At the DFT (LDA) level, L12 Mn3Ir (Pm-3m) shows a cell parameter a of 3.566 angstrom. As measured, it has a = 3.82 Å (cubic, paramagnetic state).
At the PBE+D3 level, Mg7Si4O14(OH)2 (#5) shows an aggregate shear modulus of 89.6 GPa, a polycrystalline Young's modulus E of 221 GPa and an effective isotropic Poisson ratio of 0.235.
According to revTPSS, CdSiO3 (P21/c) has a cell volume per atom of 12.9 Å³/atom. Experimentally, it has a volume of 12.62 Å³/atom (293 K, diffraction).
According to RPBE, TmAu2 (I4/mmm) has a cell volume per atom of 21.2 Å³/atom. In experiments on it, the volume is 19.69 Å³/atom (diffraction).
According to PBE0, chalcopyrite CuGaTe2 (I-42d) has a formation energy of -0.44 eV/atom. As measured, it has a formation enthalpy of -168.2 kJ/mol.
According to revPBE, fcc Ni has a C33 of 261 GPa, a C44 of 125 GPa and a C66 of 125 GPa. Measurements on Ni (Fm-3m) find a C44 of 123.5 GPa (fcc, single crystal, 300 K, adiabatic).
According to BLYP, trirutile MgTa2O6 has a cell parameter a of 4.811 angstrom and a lattice parameter c of 9.316 angstrom. In experiments on it, a = 4.713, c = 9.187 Å (trirutile).
At the r2SCAN0 level, 1T-TiS2 (#164) shows a calculated bandgap energy of 1.56 eV. Experimentally, it has a band gap of 0.17 eV (1T).
According to rev-vdW-DF2, NaInTe2 (#140) has a formation energy of -0.56 eV/atom.
At the LAK level, braunite (Mn7SiO12) shows a cell volume per atom of 10.7 Å³/atom. In the lab, it shows a volume of 10.38 Å³/atom (diffraction).
At the DFT-PBE level, wurtzite CdSe (P63mc) shows a cell volume per atom of 29.8 Å³/atom. As measured, it has a volume of 28.05 Å³/atom (diffraction).
At the B3LYP level, corundum (Al2O3) (on the r2SCAN structure) shows a calculated bandgap energy of 8.60 eV. Experiment gives Al2O3 (R-3c) an optical gap of 8.8 eV (corundum (alpha), 300 K, optical spectroscopy).
At the revPBE level, LuCo3 (R-3m) shows a spin magnetic moment μ_S on the lutetium atom of 0.18 μB and a spin magnetic moment μ_S on the cobalt atom of 1.57 μB.
At the r2SCAN+D3 level, malayaite (CaSnSiO5) shows a static relative permittivity of 19.2. Measurements on it find a static permittivity of 11.4 (polycrystal, microwave dielectric measurement).
According to PBE0, Ti3SiC2 MAX phase has a C33 of 402 GPa, a C44 of 174 GPa and a C66 of 159 GPa.
At the DFT-PBEsol level, Eu9MgB20O41S2 (#176) shows a total magnetic moment per atom of 0.78 Bohr magnetons per atom.